wurtzite GaSb (space group P63mc), using the AlSb cell parameters
functional: MS2
computed bandgap energy: 0.25 eV
measured: GaSb (P63mc): band gap = 0.84 eV (nanostructure, monochromated valence EELS onset)

Cu2Ni3Co3 (space group Pmm2), ε_biax = +2% in the (100) plane
functional: GGA-PBEsol
longest Cu bond length in the first coordination shell: 2.561 angstrom
ε⊥ (normal to the (100) plane): -1.200 %